Computed values

Q: What does AM05 give for tetragonal Au2AlGaS4 (I-4, no. 82)?
A: The theoretical bandgap energy is 0.4 eV.

Task: estimate the PBEsol0 result for monoclinic Ag2PbSnS2Se2 (C2, no. 5).
Answer: theoretical bandgap energy 1.9 eV

Task: estimate the PET-OMat-S (machine-learned potential) result for rhombohedral Pb2MgSn2S5 (R-3m, no. 166).
Answer: bulk modulus 55 GPa

Task: estimate the HISS result for NiAs-type SnCu ((0001) plane strained biaxially by -1%).
Answer: density of states N(E) averaged over approximately EF ± 0.2 eV 0.249 states/eV per atom and average vF 14.04 10⁵ m/s

Task: estimate the SevenNet-0 (machine-learned potential) result for monoclinic Co2PdNi2 (C2/m, no. 12).
Answer: shear modulus (VRH average) 59.59 GPa, E_VRH 163.1 GPa, Poisson's ratio (Voigt–Reuss–Hill average) 0.368, longitudinal sound speed in the polycrystalline material 5.464 km/s, aggregate shear-wave velocity VS 2.497 km/s and θD^el 367.3 K

Task: estimate the HSE06 result for Mo2BP (P63/mmc).
Answer: stiffness matrix element C33 419.2 GPa, stiffness matrix element C44 222.6 GPa, Poisson's ratio (Voigt–Reuss–Hill average) 0.270, longitudinal sound speed in the polycrystalline material 7.686 km/s, aggregate shear-wave velocity VS 4.313 km/s and θD^el 614.5 K

Q: What does r2SCAN give for orthorhombic Ni3Cu2Ge (Cmmm, no. 65) (remark: without LO-TO splitting)?
A: The highest-frequency Γ mode without LO–TO splitting is 277 cm^-1.

Task: estimate the r2SCAN result for Hf2NbSb (P4/mmm).
Answer: theoretical bandgap energy 0.0 eV

Task: estimate the PBEsol result for Ge7Si3 (R3m) (remark: without LO-TO splitting).
Answer: highest-frequency Γ mode without LO–TO splitting 464 cm^-1

Task: estimate the BEEF-vdW result for tetragonal LaPdZnGe2 (I-4m2, no. 119) ((110) plane strained biaxially by +2%, remaining dimensions unchanged).
Answer: density of states N(E) averaged over approximately EF ± 0.2 eV 0.288 states/eV per atom, total energy per atom referenced to zero strain 8.978 meV atom⁻¹ and ⟨σ∥⟩ (tension positive) 3.483 GPa

Q: What does r2SCAN give for tetragonal ordered Ba2Mg0.5Cd0.5 (P4/mmm, no. 123)?
A: The mass density is 3.873 g/cc, the average distance from each atom to its closest neighbor is 3.699 Å, the lattice parameter a is 4.330 Å, the c-axis lattice parameter is 15.69 Å and the mean Cd-site bond distance (CN = 8) is 3.649 Å.

Task: estimate the PET-OMat-S (machine-learned potential) result for Cu3N (Pm-3m) (+2.25% biaxial strain in the (001) plane, other dimensions held).
Answer: total energy per atom referenced to zero strain 12.29 meV atom⁻¹ and ⟨σ∥⟩ (tension positive) 5.901 GPa

Q: What does PBEsol give for hexagonal Au3Al (P-6m2, no. 187)?
A: The basal-plane ρλ is 15.54 10⁻¹⁶ Ω m² and the product of resistivity and electron mean free path along the c direction is 15.68 10⁻¹⁶ Ω m².

Task: estimate the PET-OMAD-S (machine-learned potential) result for Hf2ZrPtSe7Te (Pm) (remark: doubtful: it includes the strain energy of another functional's geometry).
Answer: E_form -1.0 eV atom⁻¹

Task: estimate the r2SCAN result for HfS (P63/mmc) (on the lattice of TiS).
Answer: basal-plane ρλ 13.56 10⁻¹⁶ Ω m² and product of resistivity and electron mean free path along the c direction 13.06 10⁻¹⁶ Ω m²

Q: What does PET-OMat-S+D3(BJ) (machine-learned potential) give for rhombohedral LiMgTeI (R3m, no. 160)?
A: The mean atomic volume is 32 Å^3/atom.

Q: What does PET-OMAD-S (machine-learned potential) give for cubic AuZnIn (F-43m, no. 216)?
A: The mean atomic volume is 21 Å^3/atom.

Task: estimate the MACE-MPA-0+D3(BJ) (machine-learned potential) result for rhombohedral Sr3LaY3O9 (R3, no. 146).
Answer: softest optical mode frequency at q = 0 (negative if unstable) 65.84 cm^-1

Task: estimate the r2SCAN result for orthorhombic YNi4Ge (Cmmm, no. 65) (remark: without LO-TO splitting).
Answer: highest-frequency Γ mode without LO–TO splitting 312 cm^-1

Task: estimate the PBEsol result for Sr2Pb3GeSb3As (Cm).
Answer: mean atomic volume 31 Å^3/atom

Q: What does SOGGA give for Rh2Au3 (I4/mmm)?
A: The E_form is 0.2 eV atom⁻¹.

Q: What does PBEsol give for monoclinic Cs2Te5 (C2/m, no. 12)?
A: The shear modulus (VRH average) is 8.79 GPa, the E_VRH is 22.62 GPa, the Poisson's ratio (Voigt–Reuss–Hill average) is 0.287, the longitudinal sound speed in the polycrystalline material is 2.347 km/s and the aggregate shear-wave velocity VS is 1.284 km/s.

Task: estimate the SevenNet-0+D3(BJ) (machine-learned potential) result for trigonal Pb3Zr2SnO9 (P3m1, no. 156).
Answer: mean atomic volume 15 Å^3/atom

Task: estimate the PET-OMat-S (machine-learned potential) result for orthorhombic CsBaBr3 (Pnma, no. 62).
Answer: softest optical mode frequency at q = 0 (negative if unstable) 17.02 cm^-1

Q: What does r2SCAN give for triclinic Cs2Na2HfSe3S (P1, no. 1)?
A: The E_form is -1.5 eV atom⁻¹.

Task: estimate the MACE-MPA-0 (machine-learned potential) result for tetragonal Sr2Fe2OS2H2 (I4/mmm, no. 139) (constrained to the Sr2Fe2OS2F2 lattice) (remark: without LO-TO splitting).
Answer: highest-frequency Γ mode without LO–TO splitting 836 cm^-1

Q: What does HSE06 give for FeCo2AlC (P4/mmm)?
A: The density of states N(E) averaged over approximately EF ± 0.4 eV is 0.234 states/eV per atom, the spin polarization near the Fermi level is -22.36 % and the maximum spin magnetic moment on a single atom is 2.526 μ_B.

Task: estimate the HSEsol+SOC result for trigonal Ga2Al4N5P (P3m1, no. 156) ((11-20) plane strained biaxially by +1.5%).
Answer: theoretical bandgap energy 0.0 eV

Task: estimate the GFN1-xTB (tight binding) result for cubic BeTe (F-43m, no. 216) (ε_[001] = +0.75%, uniaxial).
Answer: mean atomic volume 21 Å^3/atom

Q: What does r2SCAN+D4 give for SrMgAu5 (I-4m2)?
A: The density of states N(E) averaged over approximately EF ± 0.2 eV is 0.346 states/eV per atom.

Task: estimate the r2SCAN result for rhombohedral BaCaCuIn (R3m, no. 160).
Answer: E_form -0.2 eV atom⁻¹

Measurements on Mn2O3 (Pbca) find an ordered moment of 3.3 μB (for Mn, 2 K, neutron powder diffraction).
Q: What does PBEsol give for corundum-type Mn2O3 (R-3c, no. 167)?
A: The density of states N(E) averaged over approximately EF ± 0.2 eV is 0.617 states/eV per atom, the spin polarization near the Fermi level is -96.40 % and the maximum spin magnetic moment on a single atom is 1.776 μ_B.